Calculated properties

Crystal & Symmetry & Functional & Average volume per atom [A^3/atom] & observed \\
\hline
2H-silver cobalt oxide & #194 & r²SCAN+U & 10.9 & - \\
La2CaO4 & #64 & HSE06 & 16.6 & - \\
Ir2LaGe2 & #129 & r2SCAN & 18.7 & - \\
Co2Tb3Ge3 & #63 & r2SCAN & 19.2 & - \\
TlTeI3 & P21/c & HSEsol & 40.8 & - \\
Sc4S3 & #65 & r2SCAN & 19.2 & - \\
MgY2S3 & #164 & r2SCAN & 20.1 & - \\
Al2Ca4Si2O11 & #15 & r²SCAN+rVV10 & 10.7 & - \\
OsMn & #221 & r2SCAN & 13.4 & - \\
calcium ferrite-type strontium indate & - & r²SCAN+rVV10 & 13.2 & volume = 13.10 Å³/atom (diffraction) \\
BaZnSi & P63/mmc & r2SCAN & 26.8 & volume = 26.90 Å³/atom (diffraction) \\
ferrous pyrophosphate & #14 & r²SCAN+U & 11.3 & volume = 11.11 Å³/atom (298 K, diffraction) \\
lithium trititanate & #11 & r²SCAN+rVV10 & 10.7 & - \\
Hf3Sn & I4/mmm & r2SCAN & 21.8 & - \\
Co8TaTi3 & #160 & r2SCAN & 12.5 & - \\
Ni2CoSc4 & #166 & revTPSS & 17.0 & - \\
Pd13Te2 & #2 & r2SCAN & 15.8 & - \\
zinc hydroxide & #19 & r2SCAN & 10.5 & volume = 10.65 Å³/atom (50 K, diffraction) \\
Y4GeS3 & #139 & r2SCAN & 22.3 & - \\
PbS3 & P21/m & r²SCAN+rVV10 & 26.6 & - \\
Na2ZnSnO4 & Pc & r2SCAN & 14.5 & - \\
Bi2Ca4O9 & #165 & r²SCAN+rVV10 & 14.3 & - \\
ZrTi4N2 & R-3m & r2SCAN & 13.9 & - \\
Bi2Sr2O2Se3 & #12 & r²SCAN+rVV10 & 24.2 & Bi2Sr2O2Se3 (P21/c): volume = 24.33 Å³/atom (295 K, diffraction) \\